Computed values

Crystal & Symmetry & System & experiment & Theory & Bulk modulus B0 [GPa] \\
\hline
barium hydride & Fm-3m & - & - & LDA & 33 \\
NaAuTe & P6_3/mmc & - & - & PBEsol & 36 \\
sperrylite (platinum diarsenide) & - & - & bulk modulus 224 GPa (cubic pyrite, powder, synchrotron X-ray diffraction in diamond anvil cell) & PBEsol & 157 \\
HgZn2SeTe2 & I-4m2 & - & - & Stillinger-Weber (force field) & 56 \\
NaCl-type thallium bromide & - & - & TlBr (CsCl type, Pm-3m): bulk modulus 21.3 GPa (300 K, isothermal, converted from adiabatic value) & PET-OMAD-S (machine-learned potential) & 22 \\
CuAu-ordered GaP0.5As0.5 & - & ε_biax = -2% in the (001) plane & - & PBEsol & 85 \\
PdPtSn2 & P-3m1 & - & - & r²SCAN & 129 \\
AlBAs2 & R3m & - & - & PET-OMAD-S (machine-learned potential) & 85 \\
B11 TiAg & P4/nmm & - & - & PET-OMAD-S (machine-learned potential) & 111 \\
LaPbTe2 & P4/mmm & - & - & PBEsol & 51 \\
KNa3Mg4Sb4 & I4mm & - & - & PBEsol & 28 \\
rock-salt niobium carbide & - & - & bulk modulus 296 GPa & r²SCAN & 313 \\